Computed values

- silver aluminum diselenide (space group #156), uniaxial strain ε = -1.5% along [1-100]: CHGNet 0.3.0 (machine-learned potential) (remark: without LO-TO splitting) highest-frequency Γ mode without LO–TO splitting 267 cm^-1
- Zr2As2O (space group C2/m): DFT (PBEsol) (remark: without LO-TO splitting) highest-frequency Γ mode without LO–TO splitting 586 cm^-1
- Rb2CdF4 (space group #139), ε_biax = +1.6% in the (001) plane, all other strains zero: r2SCAN+D3(BJ)-ATM (remark: without LO-TO splitting) highest-frequency Γ mode without LO–TO splitting 395 cm^-1
- MoRuHg (space group #107), lattice parameters set to MoRuAu values: PET-OMAD-S (machine-learned potential) (remark: without LO-TO splitting) highest-frequency Γ mode without LO–TO splitting 226 cm^-1
- Mo2ZrN (space group #65), lattice parameters set to Hf2ZrN values: r2SCAN meta-GGA (remark: without LO-TO splitting) highest-frequency Γ mode without LO–TO splitting 410 cm^-1
- TaVMoRu (space group #99), ε_biax = +1.5% in the (100) plane, all other strains zero: r2SCAN meta-GGA (remark: without LO-TO splitting) highest-frequency Γ mode without LO–TO splitting 297 cm^-1
- iodine(III) chloride (space group #2), at 6 GPa: PBEsol+D3 (remark: without LO-TO splitting) highest-frequency Γ mode without LO–TO splitting 352 cm^-1
- Ag5H3F2 (space group #12): PET-MAD-S 1.6 (machine-learned potential) (remark: without LO-TO splitting) highest-frequency Γ mode without LO–TO splitting 812 cm^-1
- Hf2MnFeRu4 (space group #139): r2SCAN meta-GGA (remark: without LO-TO splitting) highest-frequency Γ mode without LO–TO splitting 240 cm^-1
- antimony selenide iodide (space group #156): r2SCAN+D3(BJ) (remark: without LO-TO splitting) highest-frequency Γ mode without LO–TO splitting 199 cm^-1; vs experimental value: SbSeI (Pnma): highest zone-centre phonon = 207 cm⁻¹ (film, Raman)
- Li2MgSnS4 (space group P2/m), on the lattice of Li2MgSnSe4: r2SCAN meta-GGA (remark: without LO-TO splitting) highest-frequency Γ mode without LO–TO splitting 321 cm^-1
- CaSWO6 (space group #143): HSE06 hybrid DFT (remark: without LO-TO splitting) highest-frequency Γ mode without LO–TO splitting 1038 cm^-1